Calculated properties

According to rev-vdW-DF2, Sr₄PbTeSe₄ (space group I4/m, No. 87) (remark: doubtful: it includes the strain energy of another functional's geometry) has a formation energy of -1.75 eV/atom.
At the MS0 level, Sc₂NiIn (space group P4/mmm, No. 123) shows a volume of 19.0 Å³/atom.
According to PET-OMat-S (machine-learned potential), TaNb₂HfC₄ (space group P3m1, No. 156) has a lowest optical phonon at the zone centre (negative if imaginary) of 86.15 cm⁻¹.
According to HSE06, Cu₃BS₄ (space group I4̄2m, No. 121) has a density of states within about 0.2 eV of the Fermi level of 0.505 states/eV per atom.
At the HSE06 level, Ba₃MoS₆ (space group C2/m, No. 12) shows a calculated band gap of 0.61 eV.
At the r²SCAN+rVV10+SOC level, Cu₄Zn₂Si₂Se₅S₃ (space group P1, No. 1) shows a calculated band gap of 1.21 eV.
According to PET-OMat-S (machine-learned potential), AuCu₂AsTe₄ (space group I4̄2m, No. 121) has a volume of 28.5 Å³/atom.
At the PBEsol level, ZrRu2Si (space group Fm-3m) (at 1.5 GPa) (remark: without LO-TO splitting) shows a highest zone-center phonon frequency of 263 cm-1.
At the HSE06 level, marcasite-type RuSb₂ shows a volume of 21.0 Å³/atom. Measurements on RuSb2 (Pnnm) find a volume of 21.05 Å³/atom (diffraction).
At the PET-OMat-S (machine-learned potential) level, Tb2Mn3CoSi4 (space group C222) shows a transverse speed of sound in a polycrystal of 3.190 km/s and an elastic Debye temperature of 423.6 K.
According to evGW0@PBEsol, HfS2 (space group R-3m) (+1% uniaxial strain along [0001], other dimensions held) has a calculated smallest direct gap of 3.308 eV.
At the TM level, SrHfP₂O₈ (space group P3̄m1, No. 164) shows a mean electron effective mass of 0.67 m_e.
According to r2SCAN, SbAlF₆ (space group R3̄, No. 148) has a calculated smallest direct gap of 5.121 eV.
At the HSE06 level, Pb₃S₂Se (space group C2/c, No. 15) shows a calculated smallest direct gap of 0.850 eV.
According to r²SCAN+D4, Cu₂SbPS₈ (space group C2, No. 5) has a formation energy of -0.17 eV/atom.
At the HISS level, TiTaCu (space group P4/nmm, No. 129) (at 9 GPa) (remark: without LO-TO splitting) shows a highest zone-center phonon frequency of 281 cm-1.